ordered W0.25Mo0.75S2 in Pmm2
functional: DFT (LDA)
remark: doubtful: it includes the strain energy of another functional's geometry
enthalpy of formation: -1.08 eV per atom

ZrTiSi2 in Pmn21
functional: DFT (r2SCAN)
enthalpy of formation: -0.87 eV per atom

Ba2ZrTiO6 in P4/mmm
functional: DFT-PBE
enthalpy of formation: -3.18 eV per atom

ordered MoSi1.5Ge0.5 in Amm2
functional: DFT-PBEsol
enthalpy of formation: -0.49 eV per atom

Li2GeWS6 in R3
functional: rev-vdW-DF2
remark: doubtful: it includes the strain energy of another functional's geometry
enthalpy of formation: -0.74 eV per atom

TlAl2CP in P4mm
functional: rSCAN
remark: doubtful: it includes the strain energy of another functional's geometry
enthalpy of formation: -0.02 eV per atom

Ge2Ga2Se5 in P-3m1
functional: PET-OMat-S (machine-learned potential)
remark: doubtful: it includes the strain energy of another functional's geometry
enthalpy of formation: -0.33 eV per atom

MnFeCoGe in F-43m
functional: PET-OMat-S (machine-learned potential)
enthalpy of formation: -0.20 eV per atom

AlB5N4Sb2 in Cm
functional: DFT-PBEsol
enthalpy of formation: -0.34 eV per atom

FePt in Pm-3m
functional: AM05
remark: not the ground state
enthalpy of formation: -0.01 eV per atom
experiment: FePt (P4/mmm): formation enthalpy = -45.9 kJ/mol (give or take 0.02)

Al2NP in P-3m1
functional: DFT (LDA)
enthalpy of formation: -0.42 eV per atom

YGaAl2N4 in Cm
functional: r2SCAN+rVV10
remark: doubtful: it includes the strain energy of another functional's geometry
enthalpy of formation: -1.30 eV per atom

SnSi2 in I4/mmm
functional: DFT (r2SCAN)
enthalpy of formation: 0.57 eV per atom

NbV3O8 in P2/m
functional: DFT-PBE
enthalpy of formation: -2.45 eV per atom

Co2PtNi2 in R-3m
functional: r2SCAN+rVV10
remark: doubtful: it includes the strain energy of another functional's geometry
enthalpy of formation: 0.05 eV per atom

Sn9Si7 in Cm
functional: DFT (r2SCAN)
enthalpy of formation: 0.15 eV per atom

Ga7AlSb2As6 in R3
functional: DFT-PBE
remark: doubtful: it includes the strain energy of another functional's geometry
enthalpy of formation: -0.16 eV per atom

TlInZr2O6 in Amm2
functional: SevenNet-0 (machine-learned potential)
enthalpy of formation: -2.33 eV per atom

HfTaO4 in P-4m2
functional: MACE-MPA-0 (machine-learned potential)
enthalpy of formation: -3.12 eV per atom

InGa3Al2Sb6 in P3m1
functional: TPSS
enthalpy of formation: -0.10 eV per atom

TaNb3As2N2 in Pmm2
functional: DFT-PBEsol
enthalpy of formation: -0.71 eV per atom

MoReS4 in P-6m2
functional: rVV10
enthalpy of formation: -0.65 eV per atom

Lu2TaNbO8 in C2
functional: LAK
remark: doubtful: it includes the strain energy of another functional's geometry
enthalpy of formation: -3.52 eV per atom

Sn2Ta2O7 in Fd-3m
functional: DFT-PBE
enthalpy of formation: -2.23 eV per atom